Cu2Mn3O8 [C2/m] | DFT-PBE | V/N 10.3 Å^3/atom; vs measured: volume = 10.04 Å³/atom (diffraction)
orthorhombic LiO3 [Cmcm] | DFT-r2SCAN | formation energy per atom -0.62 eV per atom
cubic Ti8H7 [Fm-3m] | DFT-r2SCAN | density 4.47 g/cm3 | E_hull (compound itself excluded from the hull) 60 meV atom⁻¹ | cohesive energy 3.92 eV per atom | density of states at the Fermi level 0.89 per eV per atom
SnTaSe2 [P63/mmc] | DFT-r2SCAN | V/N 23.6 Å^3/atom
tetragonal SrCu2(BO3)2 [I-42m] | DFT-r2SCAN | V/N 12.3 Å^3/atom; vs measured: volume = 12.21 Å³/atom (100 K, diffraction)
fluorite-type FeF2 | DFT-PBE | V/N 11.2 Å^3/atom; vs measured: FeF2 (P42/mnm): volume = 12.17 Å³/atom (diffraction)
orthorhombic MnInBr3 [Pnma] | r2SCAN+U | net magnetization 0.00 μB per atom
orthorhombic K5AuSb2 [Pmmn] | r2SCAN+rVV10 | formation energy per atom -0.43 eV per atom